Crystal; Space group; System; Method; Remark; Result; measured
rhombohedral V2CO; No. 166; -; PET-OMat-S (machine-learned potential); -; bulk modulus 188 GPa; -
cubic LiMg2Pt (110); No. 225; 11.3-Å-thick slab; DFT-PBE; -; density of states within about 0.2 eV of the Fermi level 0.389 states/eV per atom; -
rhombohedral MnBi2P2I2; No. 166; -; DFT (LDA); -; largest spin moment on one atom 4.092 μB; -
Sr2CaF6; P-3m1; (11-20) surface, 5.9 Å film; DFT (LDA); -; electron affinity 1.16 eV; -
zinc-blende ZnSe (110); -; 6.0-Å-thick slab; DFT-PBE; -; surface energy 0.35 J/m2; surface energy = 0.6 J/m² ((110) face, fracture energy, fracture experiments)
L21 Ru2FeSi; -; -; DFT-PBE; -; "density of states within about 0.4 eV of the Fermi level 0.684 states/eV per atom; spin polarisation near the Fermi level 28.33 %; largest spin moment on one atom 2.998 μB"; ordered moment = 3.7 μB (Heusler, L21/B2, for Fe, 4.2 K)
cubic ruthenium ditelluride (001); -; 12.9-Å-thick slab; DFT-PBE; -; theoretical band gap 0.33 eV; bulk RuTe2 (Pa-3): band gap = 0.39 eV (single crystal, optical absorption)
trigonal Cu2Al3 (0001); No. 164; 10.0-Å-thick slab; DFT-PBEsol; doubtful; density of states within about 0.2 eV of the Fermi level 0.374 states/eV per atom; -
InAlO3; R32; N substituting for O (next to 2 Al and 2 In), 1 in 24; DFT (r2SCAN); -; "theoretical widest gap near the Fermi level 1.449 eV; theoretical gap between filled and empty levels 1.295 eV"; -
monoclinic ZnSnAsP; No. 9; -; optB88-vdW; -; volume 25.1 Å³/atom; -
monoclinic Cd4P6ICl; No. 5; -; PET-OMat-S (machine-learned potential); -; bulk modulus 39 GPa; -
NaH; I4/mmm; neutral Na vacancy, under +0.5% of biaxial strain in the (001) plane, 32-atom cell, H-rich; DFT-PBEsol; -; formation energy 2.63 eV; -
monoclinic OsRuAl4; No. 12; -; DFT-PBEsol; -; "lattice constant a 8.925 Å; lattice constant b 3.141 Å; lattice constant c 6.277 Å; density 8.047 g/cm³; mean distance to the nearest neighbour 2.588 Å; β of the conventional cell 110.6 °"; -
monoclinic Ga5AlPAs5; No. 6; neutral point defect v_As (site 5 of 5), 24-atom host supercell; PBE+D3(BJ); doubtful; "net spin moment of the cell 0.130 μB; largest spin moment on one atom 0.014 μB"; -
tetragonal BaCo2As2 (101); No. 139; 7.3-Å-thick slab; DFT-PBE; -; work function 3.75 eV; -
zinc-blende GaAs; F-43m; -; vdW-DF-cx; -; "shear modulus (Hill average) 39.96 GPa; Young's modulus (Hill average) 99.64 GPa; elastic constant C11 102.7 GPa; elastic constant C12 46.99 GPa; elastic constant C44 50.91 GPa; Poisson's ratio (Hill average) 0.247"; shear modulus = 46.6 GPa, Young's modulus = 119 GPa (single crystal), C11 = 118.8 GPa (single crystal, 300 K), C12 = 53.4 GPa (zincblende), C44 = 60.4 GPa, Poisson's ratio = 0.24
rhombohedral PbCdTe2; No. 166; -; MACE-MPA-0 (machine-learned potential); -; volume 31.9 Å³/atom; -
orthorhombic NbRu3Al2 (010); No. 65; 12.7-Å-thick slab; DFT-PBE; -; density of states within about 0.2 eV of the Fermi level 0.446 states/eV per atom; -
t-hafnium dioxide (100); -; 7.2-Å-thick slab; RPBE; -; electron affinity 1.94 eV; HfO2 (phase not stated): electron affinity = 2.5 eV
orthorhombic WMo4; No. 69; -; PET-MAD-S 1.6 (machine-learned potential); -; volume 15.9 Å³/atom; -
triclinic SbAsP2; No. 1; 2D form, 3-layer; PBE+D3(BJ); -; theoretical band gap 0.00 eV; -
CuAu-ordered Ga2AsSb; No. 115; neutral point defect v_Sb, 32-atom host supercell; DFT (r2SCAN); -; "mean outward shift of the defect site's first shell of neighbours -0.478 Å; largest shift of a host atom 0.693 Å"; -
tetragonal Ta2Ga3 (100); No. 83; 22.1-Å-thick slab; DFT-PBEsol; -; "mean distance to the nearest neighbour 2.644 Å; distance between the film's outermost nuclei 20.66 Å; shortest distance between two atoms 2.590 Å"; -
triclinic LaMnFeIr2As12; No. 2; -; DFT-PBE; -; "density 8.270 g/cm³; mean distance to the nearest neighbour 2.435 Å; lattice constant a 7.360 Å; lattice constant b 7.361 Å; lattice constant c 7.366 Å; mean distance from Mn to its 6 nearest neighbours 2.367 Å"; -
AuBe; P213; -; DFT-PBEsol; -; density of states within about 0.4 eV of the Fermi level 0.228 states/eV per atom; -
zinc-blende gallium(III) nitride; No. 216; -; DFT-PBEsol; -; "lattice constant a 4.497 Å; density 6.117 g/cm³; mean distance to the nearest neighbour 1.947 Å; mean distance from N to its 4 nearest neighbours 1.947 Å"; a = 4.5 Å (cubic), density = 6.095 g/cm³ (zincblende)
FeCoSi; P-3m1; Ga substituting for Fe (site 2 of 2), under -1.2% of biaxial strain in the (0001) plane (on the ordered crystal's own axes), 16.7% Ga; DFT-PBE; -; "density of states within about 0.4 eV of the Fermi level 0.591 states/eV per atom; spin polarisation near the Fermi level 4.16 %; net spin moment of the cell 12.8 μB; largest spin moment on one atom 2.694 μB"; -
BiSbTe3; -; point defect Si_Bi in a sheet, 12.5% Si substitution; DFT-PBE; -; work function 4.91 eV; -
rhombohedral Ga4AlP5 (11-20); No. 160; 7.7-Å-thick slab; DFT-PBEsol; -; electron affinity 4.30 eV; -
orthorhombic YSc2N3 (010); No. 71; 4.6-Å-thick slab; DFT-PBEsol; -; electron affinity 2.72 eV; -
orthorhombic YSc3InN5 (010); No. 44; 6.9-Å-thick slab; DFT-PBEsol; -; surface energy 1.14 J/m2; -
hexagonal ZrBr3 (zirconium tribromide); No. 193; point defect Nb_Zr, 1 out of 6; PBE+D3(BJ); doubtful: the average over energy may be far from the value at the Fermi level itself, and can even change the other way; density of states within about 0.4 eV of the Fermi level 0.402 states/eV per atom; -